DFT results

According to r2SCAN+rVV10, Ti2Cu2Co2ZnAl (P-4m2) has a volume of 12.5 Å³ per atom.
At the HSE06 level, LiY2RuO6 (C2/m) shows a volume of 11.4 Å³ per atom.
At the MACE-MPA-0+D3(BJ) (machine-learned potential) level, Mg2CuGaSe4 (I-4, No. 82) (at 6 GPa) shows a volume of 21.8 Å³ per atom.
According to r2SCAN, Co2AlInO8 (P-1) (no spin) has a volume of 9.5 Å³ per atom.
At the HISS level, Ca2YSe3 (P-3m1, No. 164) shows a volume of 25.0 Å³ per atom.
According to rev-vdW-DF2, InGaS3 (Cmc2_1, No. 36) has a volume of 22.5 Å³ per atom.
At the HISS level, Ti4TaCrB4 (P3m1, No. 156) (remark: doubtful) shows a volume of 13.6 Å³ per atom.
At the BLYP level, Hf7W6O30 (P3, No. 143) shows a volume of 14.5 Å³ per atom.
At the MS-PBEl level, VMo2S4 (C2/m) shows a volume of 16.6 Å³ per atom. Measurements on it find a volume of 16.03 Å³/atom (diffraction).
At the PBEsol level, Hf2CN4 (P-3m1, No. 164) (+3% biaxial strain in the (0001) plane) shows a volume of 12.5 Å³ per atom.
According to r2SCAN, AuSbO2 (P63/mmc) has a volume of 17.2 Å³ per atom.
At the HSE06 level, ordered Mg3Ga0.5Al0.5 (P4/mmm, No. 123) shows a volume of 20.7 Å³ per atom.